At the the Bethe-Salpeter equation (on r2SCAN's bands, from G0W0's gap) level, VSbO$_{4}$ (Pnna) (gap: G0W0) shows a theoretical optical gap (first bright exciton, based on the G₀W₀ band gap) of 2.78 eV.
According to r²SCAN, Sn$_{3}$Sc$_{4}$ (I$\bar{4}$3d) has a transport spin polarisation P$_{t}$ (negative for minority spin) of 0.0 %, a ħω_p (minimum over directions) of 0.70 eV, a ħω_p (largest principal component) of 0.70 eV, a ρλ of 221.7 10⁻¹⁶ Ω m², a ρλ along the best axis of 221.7 10⁻¹⁶ Ω m² and a ρ$_{0λ}$ along the worst transport axis of 221.7 10⁻¹⁶ Ω m².
According to the Bethe-Salpeter equation (on r2SCAN's bands, from G0W0's gap), Zn2(Se2O4)(SeO3) (P1) (gap: G0W0) has a theoretical optical gap (first bright exciton, based on the G₀W₀ band gap) of 3.72 eV.
According to r²SCAN, TiH$_{2}$ (P$\bar{6}$2m) has a ρ of 4.00 g cm⁻³, an energy relative to competing phases of 162 meV/atom, an atomization energy per atom of 3.50 eV per atom and a total density of states (TDOS) at E$_{F}$ of 0.37 per eV per atom. In experiments on TiH2 (phase not stated), the density is 3.9 g/cm³ (285 K) and the cohesive energy is 3.59 eV per atom.
According to r²SCAN, AgMg$_{3}$K$_{2}$Sb$_{3}$ (P$\bar{6}$) has an atomic volume of 28.1 Å3/atom.
According to r2SCAN+rVV10, orthorhombic BaCl$_{2}$ has a ρ of 3.99 g cm⁻³, an energy relative to competing phases of -2892 meV/atom and an atomization energy per atom of 4.65 eV per atom. Experimentally, BaCl2 (Pnma) has a density of 3.856 g/cm³ (297 K) and a cohesive energy of 1282 kJ/mol (298 K, enthalpy of atomisation at 298.15 K).
According to r2SCAN+rVV10, CsPd5TlTe2 (P-6m2) has a ρ of 9.15 g cm⁻³, an energy relative to competing phases of 116 meV/atom, an atomization energy per atom of 3.78 eV per atom and a total density of states (TDOS) at E$_{F}$ of 0.50 per eV per atom.
According to r²SCAN, GaZn$_{2}$LiO$_{4}$ (Pc) has an atomic volume of 11.2 Å3/atom.
According to r²SCAN, NiTi$_{4}$H$_{5}$ (P$\bar{4}$m2) has an ω$_{max}$(Γ) without LO-TO splitting of 1392 1/cm, a wavenumber of the softest optical phonon of 49 1/cm and a H vibrational wavenumber (in phase with its own images) of 1275 1/cm.
At the r²SCAN level, Al$_{4}$CuAs$_{3}$Se$_{2}$ (I$\bar{4}$m2) shows a ρ of 4.11 g cm⁻³, an energy relative to competing phases of 8 meV/atom and an atomization energy per atom of 3.86 eV per atom.
According to r2SCAN, of the electrons alone, at long wavelengths, BeCoNaH$_{6}$ (P3m1) has a refractive index (RI) of 1.756 and a linear birefringence of 0.452.
According to r2SCAN+rVV10, Cs$_{6}$O$_{2}$Te (P$\bar{3}$1m) has an atomic volume of 41.1 Å3/atom.
At the r2SCAN+rVV10 level, Cu2HgSiTe4 (P-42m) shows a ρ of 6.50 g cm⁻³, an energy relative to competing phases of 40 meV/atom and an atomization energy per atom of 3.07 eV per atom. In the lab, Cu2HgSiTe4 (stannite, I-42m) shows a density of 6.551 g/cm³ (300 K, X-ray).
At the r²SCAN level, BC$_{2}$N (Pmm2) shows an E$_{f}$ of -0.15 eV per atom.
According to r²SCAN, epsilon-Fe$_{2}$N has an rms electron velocity at the Fermi level of 2.47 10⁵ m/s and a majority-minus-minority spin difference in the squared Drude plasma frequency Δ(ω_p²) of -1.7 eV².
According to r2SCAN+U, MnNi$_{3}$O$_{6}$ (R3) has an E$_{f}$ of -1.30 eV per atom.
According to r²SCAN, Tc$_{2}$LaSi$_{2}$ (I4/mmm) has an E$_{f}$ of -0.63 eV per atom.
At the PBE level, TcLaN$_{2}$ (P4/mmm) shows an atomic volume of 14.1 Å3/atom.
According to r²SCAN, V$_{3}$S$_{4}$ (C2/m) has an atomic volume of 16.6 Å3/atom. Experimentally, it has a volume of 15.62 Å³/atom (diffraction).
At the r2SCAN+rVV10 level, SiTeSe (Cc) shows an electron effective mass for density of states calculations of 1.15 m_0, an electron effective mass in the lightest direction of 0.48 m_0, an electron effective mass in the heaviest direction of 0.89 m_0, an interband spacing to the next-higher band at the electron band edge of 0.12 eV, a m*$_{DOS}$,h of 1.08 m_0 and a m$_{h}$* along the lightest direction of 0.49 m_0.
At the PBEsol, quasi-harmonic to first order level, La3Sc (Pm-3m) shows a PBEsol coefficient of linear thermal expansion (CLTE) at room temperature, averaged over the three axes of 9.5 ppm/°C, a PBEsol mean coefficient of linear thermal expansion (CLTE) between 300 and 1000 K of 10.3 ppm/°C, a Grüneisen γ (PBEsol, 300 K) of 0.71 and an isochoric thermal pressure coefficient at room temperature calculated with the PBEsol functional of 0.96 MPa/K.
According to strained cells' stresses (r2SCAN), PdNbCu$_{3}$Te$_{4}$ (P$\bar{4}$3m) (temperature: 300, bands: hse06, carriers: electrons, doping: 19) has a P-wave modulus M as provided to AMSET of 100 GPa.
At the r²SCAN level, Nb$_{3}$CP (Cmcm) shows a ρ of 7.58 g cm⁻³, an energy relative to competing phases of 12 meV/atom, an atomization energy per atom of 6.89 eV per atom and a total density of states (TDOS) at E$_{F}$ of 0.54 per eV per atom.
According to r²SCAN, Hg$_{4}$Pt$_{5}$ (I4/mmm) has an E$_{f}$ of 0.03 eV per atom.
At the r²SCAN level, GaPtLi$_{2}$ (F$\bar{4}$3m) shows an atomic volume of 13.6 Å3/atom. Experiment gives it a volume of 13.97 Å³/atom (diffraction).
According to r²SCAN, cristobalite-type BPO4 (I-4) has a ρ of 2.79 g cm⁻³, an energy relative to competing phases of -185 meV/atom and an atomization energy per atom of 5.97 eV per atom. As measured, it has a density of 2.76 g/cm³ (high-cristobalite type, flotation).
According to r²SCAN, Sn$_{2}$RuHf$_{6}$ (P$\bar{6}$2m) has a ρ of 12.40 g cm⁻³, an energy relative to competing phases of 21 meV/atom, an atomization energy per atom of 6.14 eV per atom and a total density of states (TDOS) at E$_{F}$ of 0.80 per eV per atom.
According to HSE06, PdLi$_{2}$F$_{4}$ (C2/m) has a theoretical band-gap energy of 2.71 eV.
At the r²SCAN level, Mo2O6·H2O (R3) shows a high-frequency relative permittivity of 4.15.
According to r²SCAN, Ga$_{3}$Zr$_{2}$ (Fdd2) has a ξ$_{clean}$ of 3395 nm, a London magnetic penetration depth of the defect-free crystal from r2SCAN of 69 nm, a r2SCAN-calculated λ × mean-squared phonon energy of 129 meV² and a logarithmic average phonon frequency ω$_{log}$ in r2SCAN of 16.6 meV.
At the r²SCAN level, scheelite-type VErO$_{4}$ (remark: 4f moments left out) shows a magnetic moment of 0.00 μ_B/atom.
At the r²SCAN level, NbCsO$_{3}$ (Pbcm) shows an atomic volume of 21.0 Å3/atom. Experiment gives NbCsO3 (P21/c) a volume of 18.67 Å³/atom (diffraction).